compound & symmetry & system & functional & remark & result & measured \\
\hline
Ge$_5$SiN$_8$ & R$\bar{3}$m, No. 166 & +3% biaxial strain in the (0001) plane, other dimensions held & PET-OMat-S+D3(BJ) (machine-learned potential) & - & E$_{strained}$ − E$_{unstrained}$ 30.51 meV per atom; direction-averaged in-plane stress σ$_{ip}$ (positive for tension) 15.56 GPa & - \\
Hf2TiSnS8 & - & sheet, +0.5% uniaxial strain in its plane, at right angles to a shortest lattice vector & DFT-PBEsol & - & cell parameter a 3.548 Å; lattice parameter b 12.44 Å; average nearest-neighbor distance ⟨d$_{NN}$⟩ 2.480 Å; thickness excluding van der Waals radii 3.100 Å; shortest S–neighbor distance in the first coordination shell 2.375 Å; longest S–neighbour distance in the first coordination sphere 2.634 Å & - \\
Ti3C2Si & P63/mmc & -0.5% uniaxial strain along [1-100] & DFT (r2SCAN) & - & cell parameter a 3.060 Å; unit-cell parameter c 17.71 Å; density 4.512 g/cc; average nearest-neighbor distance ⟨d$_{NN}$⟩ 2.203 Å; shortest C–neighbor distance in the first coordination shell 2.085 Å; longest C–neighbour distance in the first coordination sphere 2.188 Å & unstrained Ti3C2Si (P63/mmc): a = 3.067 Å, density = 4.52 g/cm³ (theoretical density from lattice parameters) \\
bismuth telluride & - & nanosheet & DFT-PBEsol & - & electron affinity 4.4 eV & - \\
MgGa$_5$P$_4$ & R3m, No. 160 & - & DFT-PBE & - & density of states within about 0.2 eV of the Fermi energy 0.273 states/eV per atom & - \\
YInGa$_2$O$_6$ & R3, No. 146 & - & DFT (LDA) & - & formation enthalpy -2.5 eV per atom & - \\
BaGeO$_2$S & P4/mmm, No. 123 & - & MACE-MPA-0 (machine-learned potential) & without LO-TO splitting & top zone-centre optical mode 308 1/cm & - \\
CsInI2 & P-3m1 & - & MACE-MPA-0 (machine-learned potential) & - & formation enthalpy -1.1 eV per atom & - \\
Ba$_2$CeZrO$_6$ & P4/mmm, No. 123 & -1.2% uniaxial strain along [110] & SevenNet-0 (machine-learned potential) & - & mean atomic volume 17 Å3/atom & - \\
quartz-type boron phosphate & P3$_1$21, No. 152 & - & DFT-PBEsol & - & mean atomic volume 10 Å3/atom & volume = 9.48 Å³/atom (diffraction) \\
vacancy-ordered double perovskite cesium hexachloromolybdate(IV) & - & - & DFT-PBE & - & mean atomic volume 33 Å3/atom & volume = 29.58 Å³/atom (293 K, diffraction) \\
beta-tin silicon & - & -1% biaxial strain in the (001) plane & GFN1-xTB (tight binding) & - & mean atomic volume 17 Å3/atom & unstrained Si (Fd-3m): volume = 20.02 Å³/atom (diffraction) \\
WSSe & P$\bar{3}$m1, No. 164 & -1.5% biaxial strain in the (0001) plane & revPBE & - & calculated E$_g$ (direct) 1.970 eV & WSSe (alloy, P63/mmc): optical gap = 1.77 eV (1 layer, micro-photoluminescence peak) \\
orthorhombic gadolinium scandate & - & -1.5% uniaxial strain along [100] & rigid-ion Morse (force field) & - & mean atomic volume 13 Å3/atom & unstrained GdScO3 (Pnma): volume = 12.47 Å³/atom (diffraction) \\
FeCoNi & P2/m, No. 10 & -0.8% uniaxial strain along [001] & MACE-MPA-0 (machine-learned potential) & - & E$_{strained}$ − E$_{unstrained}$ 0.657 meV per atom; σ (uniaxial, tension positive) -2.319 GPa & - \\
ZrTa3C4 & Pmm2 & - & DFT-PBE & - & density 11.72 g/cc; average nearest-neighbor distance ⟨d$_{NN}$⟩ 2.272 Å; cell parameter a 3.102 Å; lattice parameter b 5.780 Å; unit-cell parameter c 5.390 Å; ⟨d$_{NN}$⟩ (C site, 10-fold coordination) 2.564 Å & - \\
yttrium monohydride & - & nanosheet & DFT (LDA) & - & density of states within about 0.2 eV of the Fermi energy 0.815 states/eV per atom & - \\
PbGe3 & Cmcm & on the lattice of SnGe3 & DFT-PBE & - & min. optical phonon freq. at Γ (imag. as negative) 26.04 1/cm & - \\
NaMgSb & P4/nmm & -1.2% biaxial strain in the (001) plane & MS2 & - & E$_{strained}$ − E$_{unstrained}$ 2.326 meV per atom; direction-averaged in-plane stress σ$_{ip}$ (positive for tension) -0.869 GPa & - \\
HgZn$_3$Se$_4$ & Cm, No. 8 & on the lattice of HgZn3S4 & DFT-PBEsol & doubtful: the cells may differ in a second way, such as a distortion that only some of them made, so their differences needn't come from the stated change & direction-averaged hole mass m$_h$ (harmonic mean) 0.515 mₑ & - \\
Sr2HfRuO6 & P4/mmm & at 10 GPa & DFT-PBE & - & mean atomic volume 13 Å3/atom & - \\
titanium monofluoride & F$\bar{4}$3m, No. 216 & at 10 GPa & DFT-PBEsol & - & density of states within about 0.2 eV of the Fermi energy 1.305 states/eV per atom; mean Fermi speed 2.302 10⁵ m/s & - \\
BiSbSe$_3$ & Cm, No. 8 & - & MACE-MPA-0 (machine-learned potential) & doubtful: it includes the strain energy of another functional's geometry & formation enthalpy -0.3 eV per atom & - \\
Zr$_2$CO & R$\bar{3}$m, No. 166 & - & MACE-MPA-0 (machine-learned potential) & - & min. optical phonon freq. at Γ (imag. as negative) 137.6 1/cm & - \\
TaVO5 & Pnma & - & DFT (r2SCAN) & - & largest local magnetic moment (spin contribution) 0.000 μ_B & - \\
TiZrBi$_2$Br$_2$ & - & nanosheet & DFT-PBE & - & spin polarisation of the electronic states near the Fermi level 12.55 %; largest local magnetic moment (spin contribution) 0.320 μ_B & - \\
anatase-type tin dioxide & I4$_1$/amd, No. 141 & -4.5% biaxial strain in the (100) plane & PET-OMAD-S (machine-learned potential) & - & E$_{strained}$ − E$_{unstrained}$ 59.76 meV per atom; direction-averaged in-plane stress σ$_{ip}$ (positive for tension) -16.84 GPa & - \\
Pb$_2$ZrSnO$_6$ & P4mm, No. 99 & P4mm order with 33% unlike pairs & hybrid DFT (HSE06) & doubtful: it includes the strain energy of another functional's geometry & total-energy difference E − E(ordered I4mm) 14.22 meV per atom & - \\
Eu4Rh3Ga16 & P4/mmm & - & PBE+U & - & mean atomic volume 20 Å3/atom & - \\
In$_5$AsSb$_4$ & P4/mmm, No. 123 & - & DFT (LDA) & doubtful & density of states within about 0.2 eV of the Fermi energy 0.511 states/eV per atom & - \\
SnSi3 & P3m1 & -1.6% uniaxial strain along [11-20] & GFN1-xTB (tight binding) & - & mean atomic volume 24 Å3/atom & - \\
NbSiC2 & R3m & - & DFT-PBEsol & - & density of states within about 0.2 eV of the Fermi energy 0.459 states/eV per atom; mean Fermi speed 3.417 10⁵ m/s; free-carrier plasma energy averaged over all directions 3.823 eV; ħω_p,ab 3.817 eV; c-axis Drude plasma frequency 3.834 eV; directionally averaged resistivity–mean free path product 13.87 10⁻¹⁶ Ω m² & - \\